Formula	Space group	System	measured	Method	Remark	Computed band gap [eV]
antiperovskite Na$_3$OCl	-	-	-	GW (G0W0 from PBE)	-	3.67
ordered PbS$_{0.5}$Te$_{0.5}$	No. 129	at 1.5 gigapascals	-	LDA	-	0.24
double perovskite Ba2CoMoO6	-	at a pressure of 10 GPa	-	WC	-	0.00
HfVCSi	No. 160	at 10 gigapascals	-	LAK	-	0.00
NaTiNBr	R3m	-1% biaxial strain in the (11-20) plane	-	PBEsol	-	0.00
MoWS2Se2	P-6m2	-	MoWS2Se2 (alloy, P63/mmc): optical gap 1.74 eV (nanostructure, UV-Vis absorbance)	PBE	-	0.58
ordered Mg$_{0.125}$Hg$_{0.875}$O	No. 156	-	-	LDA+U	-	0.00
As$_2$O$_3$	No. 164	-	As2O3 (phase not stated): band gap 4.0 eV (approximate value)	PBE+D3(BJ)-ATM	-	0.82
Li$_2$RhGaO$_4$	No. 164	at the lattice parameters of Li$_2$RhScO$_4$	-	PBE	-	0.17
ordered CdS$_{0.5}$Te$_{0.5}$	No. 156	-1% strain applied along the [11-20] axis	-	PBE+D3	-	0.00
YLuO$_3$	No. 156	+1.6% strain applied along the [0001] axis	-	GW (G0W0 from PBE)	doubtful: the result may have an error that comes from the set-up or the analysis	4.41
ZnSnSSe	No. 123	-	-	PBE	-	0.00
antifluorite Rb2Te	Fm-3m	-	Rb2Te (phase not stated): band gap 3.3 eV	r2SCAN+D3(BJ)	-	2.34
Mo$_3$Al	No. 71	shear strain of +4.5% between the [010] and [001] directions	unstrained Mo3Al (Pm-3n): band gap 0 eV (a metal, no gap)	PBE	-	0.00
BiScO$_3$	No. 62	-	-	HSE06	-	3.96
Pb$_2$ZrSnO$_6$	No. 123	-	-	PBE	-	2.44
ZrPtGe	No. 216	-	-	GW (G0W0 from PBE)	-	1.66
CaPbZrNbO6	P4mm	at 5 GPa	-	PBEsol	-	0.00
ordered Hf$_{0.5}$Zr$_{0.5}$S$_2$	No. 115	-	-	HSE06@PBE	-	1.78
ordered Al$_{0.5}$Ga$_{0.5}$As	No. 31	-	-	GW (G0W0 from PBE)	-	1.67
Ga3AlSb4	Pmm2	-	-	mBJ	-	1.02
ScInO3	R-3	+1% biaxial strain in the (0001) plane, other dimensions held	-	HSE06	-	4.39
ordered Sn$_{0.5}$Ge$_{0.5}$Te	No. 166	-	-	r2SCAN	doubtful: the gap is so narrow that the bands may be crossed or inverted	0.08
Sr3HfZr2O9	P4/mmm	+2% uniaxial strain along [001]	-	HSE06@PBE	-	5.19
InAgTe2	P-421m	+4.5% biaxial strain in the (100) plane	unstrained InAgTe2 (chalcopyrite, I-42d): band gap 0.96 eV	vdW-DF-cx	-	0.00
Si$_2$GeO$_6$	No. 21	(001) in-plane biaxial strain of -1%	-	HSE06@PBE	-	6.71
cubic perovskite BaTiO$_3$	-	optimization started from an orthorhombic Pmmm cell	band gap 3.41 eV (thermal gap from high-temperature equilibrium conductivity (above 600 C), conductivity minimum vs PO2)	PBE0	-	3.83
ordered Al$_{0.25}$In$_{0.75}$P	No. 215	-	Al0.25In0.75P (alloy, P63mc): band gap 2.05 eV (nanostructure, 300 K, cathodoluminescence)	GW (G0W0 from PBE)	-	2.00
MgZnSeTe	R3m	-	-	PBEsol	-	0.00
Ba$_4$PbO$_5$	No. 139	-	-	HSE06	-	1.92
Ge$_2$InSbTe$_5$	No. 156	-1.6% strain applied along the [1-100] axis	-	r2SCAN+rVV10	-	0.00
ordered W$_{0.5}$Mo$_{0.5}$S$_2$	No. 187	(0001) biaxial strain, ε$_∥$ = +2%, ε$_⊥$ = 0	unstrained W0.5Mo0.5S2 (alloy, P63/mmc): band gap 1.4 eV (photoluminescence at ambient conditions)	GW (G0W0 from PBE)	-	1.08